First-principles data

Calculations on hexagonal NaYO2 [No. 194] with r²SCAN yield a density of 4.263 g/cm³, a mean distance to the nearest neighbour of 2.351 Å, a lattice constant a of 3.391 Å, a lattice constant c of 11.26 Å and a mean distance from the Na site to its 6 nearest neighbours of 2.553 Å.
Calculations on trigonal YGaSe3 [No. 156] with PBEsol on HSE06 bands + spin-orbit coupling yield an electron mobility at 300 K (mean over directions) of 356.5 cm²/(V s), an electron mobility at 300 K (in the basal plane) of 390.7 cm²/(V s), an electron mobility at 300 K (along c) of 288.2 cm²/(V s), a hole mobility at 300 K (mean over directions) of 33.26 cm²/(V s), a hole mobility at 300 K (in the basal plane) of 46.14 cm²/(V s) and a hole mobility at 300 K (along c) of 7.486 cm²/(V s).
With r²SCAN, we obtain for hexagonal NbZr2 [No. 191] (remark: without LO-TO splitting) a highest zone-center phonon frequency of 169 cm⁻¹.
With r²SCAN, we obtain for orthorhombic MgCN2 [No. 62] (at 6 GPa) a lowest optical phonon at the zone centre (negative if imaginary) of 116.6 cm⁻¹, a mean lattice thermal conductivity at 300 K of 21.77 W/(m K) and a mean lattice thermal conductivity at 300 K with a single isotope of each element of 22.65 W/(m K).
With GGA-PBEsol, we obtain for orthorhombic Nb8AsP7 [No. 35] (+1.6% biaxial strain in the (010) plane) a volume of 16.0 Å³ per atom.
Calculations on zinc-blende ZnTe (-1.2% uniaxial strain along [001]) with PET-OMat-S (machine-learned potential) yield a volume of 29.5 Å³ per atom. In the lab, unstrained ZnTe (F-43m) shows a volume of 28.22 Å³/atom (diffraction).
With SevenNet-l3i5 (machine-learned potential), we obtain for tetragonal Mg4S2SeTe [No. 121] an elastic constant C44 of 23.98 GPa, a Poisson's ratio (Hill average) of 0.327, a longitudinal speed of sound in a polycrystal of 4.839 km/s, a transverse speed of sound in a polycrystal of 2.455 km/s and an elastic Debye temperature of 274.8 K.
Calculations on monoclinic Hf2NbVN2 [No. 6] with r²SCAN yield a density of 10.81 g/cm³, a mean distance to the nearest neighbour of 2.119 Å, a lattice constant a of 4.923 Å, a lattice constant b of 3.049 Å, a lattice constant c of 5.413 Å and a β of the conventional cell of 91.88 °.